Calculated properties

Sr3Al2Si2 in Immm by DFT (r2SCAN) → cell volume per atom 28.0 Å³ per atom; vs lab value: volume 26.64 Å³/atom (diffraction)
Co₂Se₃Ti in P2₁/m by rVV10 → cell volume per atom 19.4 Å³ per atom
Sb₃Ti₅ in I4/mcm by DFT (r2SCAN) → cell volume per atom 18.7 Å³ per atom; vs lab value: Sb3Ti5 (Pnma): volume 19.00 Å³/atom (diffraction)
Sc2AsPS8 in P1 by rev-vdW-DF2 → cell volume per atom 22.1 Å³ per atom
Br₃LiSn in Cmc2₁ by rev-vdW-DF2 → cell volume per atom 31.6 Å³ per atom
GaRuU in P6̄2m by MACE-MPA-0 (machine-learned potential) → cell volume per atom 18.3 Å³ per atom
MoS₆Te₂W₂Zr in Imm2 by r2SCAN+D3(BJ) → cell volume per atom 20.9 Å³ per atom
Al₃GaN₂P₂ in P3m1 by PET-OMAD-S (machine-learned potential) → cell volume per atom 15.2 Å³ per atom
Ag3CuIn3 in P63/mmc by PET-OMAD-S (machine-learned potential) → cell volume per atom 19.1 Å³ per atom
Cr₃NbTa₃ in P6̄m2 by DFT-PBEsol → cell volume per atom 15.1 Å³ per atom
GaIn₃P₂Sb₂ in Amm2 by DFT (r2SCAN) → cell volume per atom 28.7 Å³ per atom
PdSn₂SrZn in P4/nmm by MACE-MPA-0 (machine-learned potential) → cell volume per atom 24.3 Å³ per atom
BaGaGePbPt in Aem2 by DFT-PBEsol → cell volume per atom 23.7 Å³ per atom
GeSe₂ in P3₁21 by hybrid DFT (HSE06) → cell volume per atom 27.5 Å³ per atom
C₂Nb₂Zr in Immm by r2SCAN+SOC → cell volume per atom 14.2 Å³ per atom
MoN₂Na₄S₂ in P1̄ by PET-MAD-S 1.6 (machine-learned potential) → cell volume per atom 20.3 Å³ per atom